In4GaAs5 (No. 160), (11-20) facet, 8.5 Å thick film by PBE+D4 => conduction band minimum below the vacuum level 3.84 eV
Co2PtPd (Cmmm), neutral Pd-on-Pt antisite, 32-atom cell by revTPSS => mean density of states in a window of roughly ±0.4 eV centred on EF 1.081 states/eV per atom, spin polarization P close to the Fermi level -67.03 %, total magnetic moment per cell 37.37 Bohr magnetons, largest on-site spin moment 1.985 Bohr magnetons
C15 TiCo2 (No. 227), neutral Co antisite on the Ti site, 24-atom simulation cell, Ti-rich chemical potentials by PBEsol (remark: doubtful: the cells may be in different spin or electronic states, so their differences needn't come from the stated change) => defect formation enthalpy ΔHf 1.86 eV
MgTa2O6 (magnesium ditantalate) (No. 31) by HSE06@PBE => computed smallest direct gap 5.116 eV; vs experiment: MgTa2O6 (P42/mnm): optical gap 4.28 eV (at an unstated temperature, from the absorption edge in transmission, on a single crystal)
cubic gallium(III) antimonide, Cd substituting for Ga, Cd doping level: 25% by r2SCAN => cell parameter a 6.217 Å, average bond length at the dopant site (4 nearest neighbors) 2.761 Å, change in average atomic volume 4.150 %
zinc-blende indium monoantimonide, (110) facet, 7.0 Å thick film by HSE06 => IP 4.97 eV; vs experiment: ionisation energy 4.77 eV (single crystal, (110) face, photoelectric threshold)
HfSiC2 (No. 160) by r2SCAN => computed maximum bandgap in the neighbourhood of the Fermi energy 1.621 eV, computed energy gap between occupied and unoccupied states 1.621 eV
Ga3PAsSb (Cm) by PBEsol => electron effective mass 0.04 m_0
CuAg7Cd4 (No. 164) by PBE+D4 => mean density of states in a window of roughly ±0.4 eV centred on EF 0.339 states/eV per atom
β-Ge3N4 (P63/m), neutral Ge vacancy, 28-atom cell, N-rich by SevenNet-l3i5 (machine-learned potential) => defect formation enthalpy ΔHf 8.93 eV
HfMoN2 (No. 187), Mn substituting for Mo, site fraction 1/9 by PBEsol => cell parameter a 2.987 Å, lattice parameter c 5.474 Å, average bond length at the dopant site (6 nearest neighbors) 2.241 Å, change in average atomic volume 0.074 %
WMo2S4Se2 (No. 156), As substituting for Se (next to 3 Mo), site fraction 1/8 by PET-MAD-S 1.6 (machine-learned potential) (remark: doubtful: it includes the strain energy of another functional's geometry) => substitution energy 0.96 eV
Ca2NbTiO6 (No. 123) by PBE => mean atomic volume 12.4 Å³/atom
Cu3Zn (Pmmm), (110) surface, 6.3 Å film by PBEsol (remark: doubtful) => mean density of states in a window of roughly ±0.2 eV centred on EF 0.296 states/eV per atom
Ga2NAs (No. 160), (11-20) facet, 7.2 Å thick film by PBEsol => computed bandgap 0.51 eV
SnSeS (No. 10) by PET-OMAD-S+D3(BJ) (machine-learned potential) (remark: doubtful: it relaxed to a cell whose proportions differ from the given one's by over 8%) => highest phonon frequency at q = 0 for the cell used in the calculation 304.4 cm-1, ΔH_mix relative to SnS2 (P-3m1) and SnSe2 (P-3m1) 9.208 meV/atom
WMoSSe3 (No. 156), P substituting for Se (site 2 of 3), site fraction 1/12 by PET-OMat-S+D3(BJ) (machine-learned potential) => substitution energy 0.80 eV
LaB6 (lanthanum hexaboride) (No. 221), neutral La monovacancy, 28-atom simulation cell, B-rich chemical potentials by LDA (remark: doubtful: it includes the strain energy of another functional's geometry) => defect formation enthalpy ΔHf 0.89 eV
rutile vanadium(IV) oxide, (001) facet, 5.6 Å thick film by MACE-MPA-0 (machine-learned potential) => surface energy σ 1.13 J m⁻²
CdZnTe2 (No. 122), (110) facet, 8.9 Å thick film by PET-OMAD-S (machine-learned potential) => surface energy σ 0.28 J m⁻²
WMo2 (Fmmm), (001) surface, 13.3 Å film by PBE => mean density of states in a window of roughly ±0.2 eV centred on EF 0.763 states/eV per atom
LiGaSe2 (R3m), (11-20) surface, 4.1 Å film by PBE => mean nearest-neighbour distance 2.368 Å, film thickness t from the outermost nuclear positions 2.819 Å, shortest interatomic distance d_min 2.299 Å
ZnGeCSe (R3m), Br substituting for Se, 1 in 7 by rev-vdW-DF2 (remark: doubtful: it includes the strain energy of another functional's geometry) => substitution energy 0.11 eV
hexagonal close-packed elemental ruthenium, (11-20) facet, 8.2 Å thick film by PBE => electron work function 4.41 eV; vs experiment: Ru (hcp, P63/mmc): work function 4.71 eV (298 K)
BiSbSeTe2 (R3m), sheet, 1 layer by LDA (remark: doubtful) => IP 5.35 eV
HfPtS2Se2 (No. 6), ultrathin sheet, layer number N = 1 by PBE+D3(BJ) => formation enthalpy -0.79 eV/atom
rock-salt titanium(III) nitride, (001) facet, 10.5 Å thick film by PET-MAD-S 1.6 (machine-learned potential) => surface energy σ 1.32 J m⁻²
AlGa3As3Sb (No. 25) by LDA (remark: doubtful: it includes the strain energy of another functional's geometry) => formation enthalpy -0.30 eV/atom
Ge2Sb2Se2TeS2 (No. 8) by LDA => mean atomic volume 24.8 Å³/atom
In2NP (Pmc21), (110) surface, 13.3 Å film by PBEsol => IP 5.23 eV
MnNiS2 (R-3m), (10-10) surface, 3.8 Å film by LDA => mean nearest-neighbour distance 2.108 Å, film thickness t from the outermost nuclear positions 3.676 Å, shortest interatomic distance d_min 2.056 Å
GeSiO4 (No. 9) by PBE => cell parameter a 11.64 Å, lattice constant b 8.477 Å, lattice parameter c 5.140 Å, β angle of the conventional unit cell 115.3 degrees